Simulation summary

Within r²SCANh, Mg3BN3 (P4/mmm) (uniaxial [001] strain of -1%) is found to have a calculated energy band gap of 1.17 eV.

VW2CN2 (C2) (at 5 GPa) was studied in r2SCAN meta-GGA, where its unit-cell parameter a equals 6.218 Å, its unit cell dimension b equals 4.905 Å, its length of lattice vector c equals 3.951 Å, its theoretical density equals 13.22 g/cc and its mean nearest-neighbour distance equals 2.125 Å.

CaTlInCl4 (Cm) was studied in DFT-LDA (remark: doubtful: it relaxed to a cell whose proportions differ from the given one's by over 8%), where its mean atomic volume equals 25.8 Å³/atom.

Within r2SCAN meta-GGA, TaRhAl (Imma) (same cell size and shape as TaCuAl) is found to have a mean density of states in a window of roughly ±0.2 eV centred on EF of 0.900 states/eV per atom.

LiTiPtIn (F-43m) was studied in HSEsol, where its calculated energy band gap equals 1.37 eV.

Within PET-MAD-S 1.6 (machine-learned potential), PbCdSn2Te2Se2 (Pmmm) (remark: doubtful: the cell and its end members may not have kept one structure) is found to have a ΔE_mix vs. Pmmm PbCdSn2Se4 and Pmmm PbCdSn2Te4 of 39.41 meV/atom.

Within vdW-DF-C09, Nb4Rh (R-3m) is found to have a mean density of states in a window of roughly ±0.2 eV centred on EF of 0.895 states/eV per atom.

Within AM05, tetragonal perovskite PbTiO3 (uniaxial [100] strain of -3.6%, laterally clamped) is found to have a strain energy of 14.24 meV/atom and a longitudinal stress in uniaxial tension (+) or compression (−) of -10.50 GPa.

Within r2SCAN meta-GGA, Sc4Cu3Ag (Im-3m) (remark: doubtful: it includes the strain energy of another functional's geometry) is found to have a ΔE_mix vs. Pm-3m ScAg and Pm-3m ScCu of 21.27 meV/atom.

Sr2Cr3As2O2 (I-4m2) (biaxially strained by -3% in the (001) plane, cell otherwise fixed) was studied in r2SCAN meta-GGA (remark: without LO-TO splitting), where its highest-frequency Γ mode without LO–TO splitting equals 578 cm-1.

Ag4O3 (I41/amd) was studied in r2SCAN meta-GGA, where its lowest q = 0 optical phonon frequency ν_opt (minus sign if imaginary) equals -85.62 cm-1.

Within HSE06 hybrid DFT, Ba2IrZnN (P4/mmm) is found to have a mean atomic volume of 25.4 Å³/atom.

Within r²SCAN+D3(BJ)-ATM+SOC, L12 HfPt3 (Pm-3m) ((001)-plane biaxial strain: -0.75%) is found to have a mean atomic volume of 15.8 Å³/atom. In the lab, unstrained HfPt3 (P63/mmc) shows a volume of 15.83 Å³/atom (diffraction).

Within rVV10+U, ZrNBr (P4/nmm) is found to have a mean atomic volume of 19.7 Å³/atom. In the lab, ZrNBr (Pmmn) shows a volume of 21.37 Å³/atom (diffraction).

CrGe (P213) (+0.5% biaxial strain in the (001) plane) was studied in r2SCAN meta-GGA, where its mean atomic volume equals 14.0 Å³/atom.

SnSi7C8 (P-4m2) was studied in HSE06 hybrid DFT, where its calculated direct gap Eg,dir equals 1.932 eV.